Simulation summary

ZrTi3B2 (No. 2), +1.5% isotropic strain within the (100) plane | GGA-PBEsol | theoretical electronic band gap 0.00 eV
Na2MgSnSSe3 (No. 8) | HSE | theoretical electronic band gap 2.05 eV
ZrCo2Ge3 (I4/mmm), -3% biaxial strain in the (001) plane | vdW-DF-cx | theoretical electronic band gap 0.00 eV
Sr3Fe2O4Cl2 (No. 139) | GGA-PBEsol | theoretical electronic band gap 0.00 eV
LiAlSe2 (No. 122), -2.4% [100] uniaxial strain, lateral dimensions fixed | r²SCAN | theoretical electronic band gap 3.48 eV [experimental value: unstrained LiAlSe2 (Pna21): band gap = 3.6 eV (powder, optical band gap)]
Hf3Au5 (No. 123), using the Ti3Au5 cell parameters | GGA-PBEsol | theoretical electronic band gap 0.00 eV
GaSnBi (No. 107), -0.5% isotropic strain within the (100) plane | rev-vdW-DF2 | theoretical electronic band gap 0.00 eV
Zn2SeS (No. 26) | DSH | theoretical electronic band gap 3.23 eV
Zn4O3S (No. 121), +1.6% uniaxial strain parallel to [110] | HSE | theoretical electronic band gap 2.27 eV
Y2AuPt3 (P4mm), on the lattice of Y2AuAg3 | r²SCAN | theoretical electronic band gap 0.00 eV
YSc2S3 (P-3m1), -3% uniaxial strain along [11-20] | HSE | theoretical electronic band gap 0.00 eV
tetragonal SrCuO2, under 8 GPa | PBEsol+DMFT | theoretical electronic band gap 0.00 eV [experimental value: SrCuO2 (phase not stated) at ambient pressure: optical gap = 1.8 eV (charge-transfer gap)]
sphalerite ZnTe, [110], [001] shear strain component = +1.2% | HSE | theoretical electronic band gap 2.11 eV [experimental value: unstrained ZnTe (F-43m): band gap = 2.39 eV (2 K)]
Ti2VTe4 (P-1) | r²SCAN | theoretical electronic band gap 0.00 eV
In4SiGeS10 (No. 1) | MS0 | theoretical electronic band gap 2.28 eV
Sc4IrAu2Zn (No. 166) | r²SCAN+SOC | theoretical electronic band gap 0.00 eV